Computed values

In2Co3 (P4/mmm) | r2SCAN | cell volume per atom: 14.3 A^3/atom
ordered ZnGe0.5Si0.5N2 (I-4) | r2SCAN | cell volume per atom: 10.8 A^3/atom
Zn3Hg2MgSe6 (Pmm2), at 2 GPa | PBEsol | cell volume per atom: 24.2 A^3/atom
WC (P4/nmm), +2.25% biaxial strain in the (100) plane | PBEsol | cell volume per atom: 10.6 A^3/atom [measured: unstrained WC (P-6m2): volume = 10.38 Å³/atom (diffraction)]
ScInGaAlS6 (R3) | PBEsol | cell volume per atom: 19.4 A^3/atom
ordered ZnGeP0.5As1.5 (P1) | CHGNet 0.3.0 (machine-learned potential) | cell volume per atom: 23.0 A^3/atom
GaCuSeS (P-4) | PBEsol | cell volume per atom: 19.9 A^3/atom
MoV4Hf (Cmmm) | PET-OMat-S (machine-learned potential) | cell volume per atom: 15.2 A^3/atom
CdPb2NSb (P4/mmm) | OFR2 | cell volume per atom: 23.6 A^3/atom
Pd2Cu6Ru (Immm) | PET-OMat-S (machine-learned potential) | cell volume per atom: 12.9 A^3/atom
Ni4PtMn (Cmmm) | PBEsol | cell volume per atom: 11.6 A^3/atom
CrW2ZrC4 (R3m) | PBEsol | cell volume per atom: 10.3 A^3/atom
TiNb6In (Amm2), at 4.5 GPa | SevenNet-0 (machine-learned potential) | cell volume per atom: 18.1 A^3/atom
CGa4Cl6O (R3m) | LDA | cell volume per atom: 23.2 A^3/atom
MnAgK2Br6 (C2/m), no spin | PBEsol | cell volume per atom: 27.0 A^3/atom
ordered Ta0.5Nb0.5Ir5 (C2/m) | PBEsol | cell volume per atom: 14.5 A^3/atom
Ir7Sb (Fm-3m) | r2SCAN | cell volume per atom: 14.9 A^3/atom
CdCu2SiSe3Te (Cm), at 0.5 GPa | HSE06 | cell volume per atom: 23.9 A^3/atom
Al8Ga4PtAgLa2 (I4/mmm) | PBEsol | cell volume per atom: 18.9 A^3/atom
CrRbTeO6 (P312), at 10 GPa | PBEsol | cell volume per atom: 13.1 A^3/atom
Pt3CoCa2 (R-3m) | r2SCAN (remark: not the ground state) | cell volume per atom: 18.0 A^3/atom
Al3Nb4 (P6/mmm) | r2SCAN | cell volume per atom: 16.7 A^3/atom
Mo7V (P4/mmm) | r2SCAN | cell volume per atom: 15.4 A^3/atom
Sr3NiO4 (Pm-3m) | HSE06 (remark: not the ground state) | cell volume per atom: 15.4 A^3/atom